Calculated properties

tetragonal ordered Hf0.5Zr0.5VSi in I4mm, No. 107 | MS0 | DOS within ~0.2 eV of E_F: 0.507 states/eV per atom
CuAu-ordered copper aluminum sulfide, at 6 GPa | GGA-PBEsol | lowest zone-center optical phonon frequency (negative if imaginary): 87.59 cm⁻¹ | average κ_L at room temperature: 10.58 W/m-K | phonon thermal conductivity κ_ph in the plane normal to c at room temperature: 11.35 W/m-K | κ_L,c(300 K): 9.033 W/m-K | isotropic average of the lattice thermal conductivity tensor at room temperature in the absence of isotopic disorder: 10.70 W/m-K
trigonal ordered InSb0.75As0.25 in P3m1, No. 156 | r²SCAN | calculated VBM–CBM gap: 0.00 eV
monoclinic Hf2O7Sc2 in C2/m, No. 12 | r2SCAN+D3(BJ)-ATM | mean atomic volume: 14.4 Å³/atom
CsKPdH2 in I4mm | LDA (remark: doubtful) | hole effective mass (harmonic mean over directions): 1.837 m0
ScGeTe3 in P-31m | r2SCAN+D3(BJ) (remark: without LO-TO splitting) | highest phonon wavenumber at q = 0 (without LO–TO splitting): 299 cm⁻¹
tetragonal Pt3VZn2 in P4/mmm, No. 123 | r2SCAN-L | mean atomic volume: 14.5 Å³/atom
α-krypton(II) fluoride in I4/mmm, No. 139 | LDA (remark: without LO-TO splitting) | highest phonon wavenumber at q = 0 (without LO–TO splitting): 520 cm⁻¹
tetragonal S5Sn4 in I4/m, No. 87 | HSE | mean atomic volume: 24.4 Å³/atom
orthorhombic Be4O3S in Amm2, No. 38, -1% isotropic strain within the (001) plane | SevenNet-0 (machine-learned potential) | energy difference ΔE with respect to the unstrained lattice: 1.953 meV atom⁻¹ | average of the two in-plane principal stresses (tension taken as positive): -3.613 GPa
cubic indium(III) nitride (InN) in F-43m, No. 216 | AM05 | mean atomic volume: 15.5 Å³/atom [experiment: InN (P63mc): volume 15.39 Å³/atom (diffraction)]
HfPd6Zn in P4/mmm | HSE | lowest zone-center optical phonon frequency (negative if imaginary): 94.93 cm⁻¹